PBEsol+DMFT gives TaNb₂Cr₂Mo (Cmmm, orthorhombic) (-2.4% biaxial strain in the (010) plane) a largest persistent d-electron local moment in the paramagnet of 0.225 μB, an instantaneous d-shell moment (maximum over sites) of 2.003 μB and an effective mass enhancement of 1.180.
r2SCAN+SOC predicts that rhombohedral nickel(III) fluoride (R3̄c, rhombohedral) has a highest spin moment of any atom of 0.953 μB and a magnitude of the largest atomic orbital magnetic moment of 0.030 μB.
r2SCAN predicts that RbI₂ (I4/mmm, tetragonal) has a lowest zone-centre optic mode frequency (negative when imaginary) of 16.71 cm^-1.
HSE06 gives ordered Cd₀.₅Hg₀.₅Se (Cm, monoclinic) a computed bandgap of 0.68 eV.
r2SCAN predicts that Tl₂ZrF₆ (P3̄m1, trigonal) (at 7.5 GPa) (remark: without LO-TO splitting) has a highest-frequency Γ mode without LO–TO splitting of 598 cm^-1.
In the lab, AlSb (cubic, F-43m) shows a formation enthalpy of -0.26 eV/atom (298 K). PBEsol predicts that AlSb (aluminium antimonide) (P6₃/mmc, hexagonal) has a heat of formation of 0.01 eV/atom.
PET-OMat-S (machine-learned potential) gives BaPtTeO₆ (P312, trigonal) a VRH shear modulus G of 38.70 GPa, a Hill-averaged Young's modulus of 101.8 GPa, an elastic constant C11 of 176.4 GPa, an elastic constant C12 of 88.82 GPa, an elastic constant C13 of 52.66 GPa and an elastic constant C33 of 115.8 GPa.
DD-RSH-CAM predicts that GaCl₂I (C2/m, monoclinic) (at 3 GPa) has a computed bandgap of 5.26 eV.
RPA@r2SCAN predicts that Li₄OBr₂ (I4/mmm, tetragonal) has a heat of formation of -1.93 eV/atom.
Experimentally, unstrained BeO (wurtzite, P63mc) has a band gap of 10.6 eV. HSE06 gives wurtzite BeO (P63mc) (-2.25% uniaxial strain along [0001]) a computed bandgap of 9.60 eV.
LDA gives Al₂GeTe (I4̄2d, tetragonal) (remark: without LO-TO splitting) a highest-frequency Γ mode without LO–TO splitting of 389 cm^-1.
LDA predicts that Ti₂Pt₂PbSi (P4̄m2, tetragonal) (remark: doubtful: it includes the strain energy of another functional's geometry) has a heat of formation of -0.73 eV/atom.
SevenNet-0 (machine-learned potential) gives CaOs₂Al₃ (P4/mmm, tetragonal) (remark: without LO-TO splitting) a highest-frequency Γ mode without LO–TO splitting of 364 cm^-1.
r2SCAN predicts that Ti₂NbFe₂Pd (I4/mmm, tetragonal) has a density of states within about 0.4 eV of the Fermi energy of 0.686 states/eV per atom and a maximum zone-centre vibrational frequency of the computational cell of 338.3 cm^-1.
PBEsol gives Zn₄SSe₂Te (I4̄2m, tetragonal) (-3% uniaxial strain along [001]) a lowest zone-centre optic mode frequency (negative when imaginary) of 65.98 cm^-1.
Experimentally, unstrained YC2 (CaC2 type (C11a), body-centred tetragonal, I4/mmm) has a band gap of 0 eV (a metal, no gap). r2SCAN gives tetragonal YC2 (I4/mmm) (-1% biaxial strain in the (001) plane) a computed bandgap of 0.00 eV.
PBEsol predicts that ordered FeSn₀.₅Si₀.₅ (Immm, orthorhombic) has a cell length a of 4.144 Å, a b lattice parameter of 4.129 Å, a unit cell dimension c of 5.849 Å, a ρ_calc of 8.579 g cm⁻³, a ⟨dNN⟩ of 2.529 Å and an average distance between Si and its 8 nearest neighbours of 2.533 Å.
PBEsol predicts that TiVGe₂Si₂ (F222, orthorhombic) has a volume of 13.9 Å3/atom.
LDA gives BaBi2S4 (Cmcm) (remark: doubtful) a hole effective mass (harmonic mean over directions) of 0.402 m_e.
HSE06 gives RbVCl₆ (F4̄3m, cubic) a computed bandgap of 2.07 eV.
Experimentally, SnS (Pnma) at ambient pressure has a thermal conductivity of 1.23 W/(m K) (polycrystal, 295 K, less the electrons' part, laser flash). r2SCAN predicts that α-tin(II) sulfide (at 1 GPa) has a lowest zone-centre optic mode frequency (negative when imaginary) of 42.03 cm^-1, a κl,avg (300 K) of 2.667 W m⁻¹ K⁻¹ and a lattice thermal conductivity (κxx + κyy + κzz)/3 at 300 K with one isotope per element of 2.738 W m⁻¹ K⁻¹.
r2SCAN gives Sn3Si5GeC3 (Cm) (+1.5% biaxial strain in the (001) plane) a volume of 18.7 Å3/atom.
When ScTe (P63/mmc) is measured, the volume is 24.71 Å³/atom (293 K, diffraction). r2SCAN gives ScTe (scandium monotelluride) (P6₃/mmc, hexagonal) a volume of 25.4 Å3/atom.
LDA (VWN) predicts that Ti₂PdB₂ (Cmmm, orthorhombic) has a density of states within about 0.2 eV of the Fermi energy of 0.562 states/eV per atom.